Computed values

compound & symmetry & system & measured & functional & remark & result \\
\hline
O'3-NaNiO$_2$ (100) & - & film thickness 10.0 Å & - & GGA-PBEsol & - & magnetization M 0.25 μ_B/atom \\
Pd$_4$Se$_3$O & I-42m & - & - & LDA & - & excess enthalpy over a mechanical mixture of P42/mmc PdO and P42/mmc PdSe 83.62 meV atom⁻¹ \\
Hf$_2$Zr$_2$Se$_3$S$_5$ & - & freestanding sheet & - & BLYP & - & electron affinity 4.96 eV \\
MgSiO3 & C2/m & Ga substituting for Mg, 1 in 6 & - & GGA-PBE & - & a-axis length 11.10 Å; cell length b 2.840 Å; length of lattice vector c 6.383 Å; avg. dopant–NN distance (6 neighbors) 2.254 Å; relative change in volume per atom 2.906 % \\
orthorhombic V$_2$O$_5$ & Pmmn & - & volume = 12.65 Å³/atom (diffraction) & GGA-PBEsol & - & average volume per atom 12.6 Å³ per atom \\
BiSbSeTe$_2$ & R3m & - & - & PBE+D3(BJ) & - & average volume per atom 30.7 Å³ per atom \\
Li$_2$AgPb & - & (110)-cut slab, thickness ~9 Å, Na replacing the outermost Pb atoms & - & LDA & - & work function Φ 2.90 eV \\
WS$_2$ & - & neutral tungsten vacancy in a sheet, periodic cell with 36 atoms & - & HSE06@PBE & - & IP 6.11 eV \\
beta-brass (CuZn) & Pm-3m & - & - & r²SCAN+D3(BJ) & - & DOS near E$_F$ (about ±0.4 eV) 0.241 states/eV per atom \\
Al3GaO6 & Cm & - & - & PET-OMAD-S (machine-learned potential) & - & average volume per atom 9.8 Å³ per atom \\
rock salt ZrN (110) & Fm-3m & film thickness 13.0 Å & - & GGA-PBE & - & surface energy σ 2.59 J/m^2 \\
CdZnTe$_2$ (11-20) & R3m & film thickness 6.8 Å & - & PBEsol+D3(BJ) & - & IP 5.32 eV \\
GaBAl$_2$As$_2$Sb$_2$ & Cm & - & - & r²SCAN & - & calculated band gap 0.47 eV \\
Al$_6$C$_3$SeS$_2$ & - & (10-10)-cut slab, ~10 Å thick ({11-20} of the parent hexagonal lattice), outermost Al replaced by In & - & HSE06@PBE & - & calculated E$_g$ (direct) 1.775 eV \\
Li$_3$Ag$_3$Sn$_2$ & Pmm2 & neutral tin vacancy (site 1 of 2), 32-atom supercell, -1% in-plane biaxial strain, (001)-oriented in the ordered crystal's frame, pure-element reservoirs & - & LDA & doubtful: it includes the strain energy of another functional's geometry & ΔE$_f$ 1.85 eV \\
PdCuSn$_2$ (010) & Pnnm & film thickness 10.6 Å & - & RPBE & - & work function Φ 4.15 eV \\
K$_2$Te & Fm-3m & antimony-on-tellurium substitution, 1-in-8 replacement & - & LDA & - & highest spin magnetic moment among all atomic sites 0.717 μ_B \\
CoWP (010) & Pnma & film thickness 5.6 Å & - & GGA-PBEsol & - & average nearest-neighbour interatomic distance 2.256 Å; slab thickness d between the centres of the outermost atoms 4.137 Å; closest atom–atom distance 2.168 Å \\
NaYS$_2$ (11-20) & R-3m & film thickness 4.0 Å & - & optB88-vdW & - & IP 5.92 eV \\
OsAgS3 & R3c & Ru substituting for Os, 1 in 6 & - & PET-OMAD-S (machine-learned potential) & - & ΔE$_{sub}$ -0.48 eV \\
ScSbSeTe2 & - & Hg substituting for Sb in a sheet, 1 in 7 & - & GGA-PBEsol & doubtful & work function Φ 4.93 eV \\
In$_2$GaAl$_3$N$_6$ & Cm & - & - & GGA-PBEsol & - & a-axis length 12.03 Å; cell length b 3.245 Å; length of lattice vector c 7.710 Å; volumetric mass density 5.297 g/cm3; average nearest-neighbour interatomic distance 1.939 Å; average distance from Ga to its 4 nearest neighbors 1.982 Å \\
2H-Ag & - & substitutional silicon atom, 1-in-36 replacement & - & r²SCAN & - & DOS near E$_F$ (about ±0.4 eV) 0.264 states/eV per atom \\
MgFeF$_4$ & Cmmm & - & - & GGA-PBEsol & - & polycrystalline shear modulus in the Voigt-Reuss-Hill approximation 35.07 GPa; aggregate Young's modulus Y (VRH) 94.74 GPa; highest spin magnetic moment among all atomic sites 3.668 μ_B \\
MoPt2-type VPt$_2$ (010) & - & film thickness 5.7 Å & - & LDA & - & work function Φ 4.99 eV \\
Ge3Si & Pmn21 & - & - & r²SCAN & - & formation enthalpy 0.02 eV/atom \\
Cu2Cd5 & P63/mmc & neutral Cu vacancy (12-fold site), 28-atom cell & - & vdW-DF & - & DOS near E$_F$ (about ±0.4 eV) 0.276 states/eV per atom \\
PtCu$_4$ & - & (001)-cut slab, thickness ≈ 13 Å, indexed as {110} in the underlying cubic cell, Ni substituted for the outermost Cu & - & GGA-PBE & - & work function Φ 4.23 eV \\
AlB2-type MoB$_2$ & - & neutral molybdenum vacancy, periodic cell with 24 atoms & - & r²SCAN+rVV10 & - & DOS near E$_F$ (about ±0.4 eV) 0.437 states/eV per atom \\
GeSn$_2$SiO$_8$ & P3 & - & - & GGA-PBE & - & CBM effective mass 0.51 m₀ \\
V$_3$Ga (010) & Cmmm & film thickness 6.2 Å & - & PW91 & - & DOS near E$_F$ (about ±0.2 eV) 1.226 states/eV per atom \\
vacancy-ordered double perovskite Cs$_2$PbCl$_6$ (110) & - & film thickness 15.3 Å & - & PW91 & - & IP 7.34 eV \\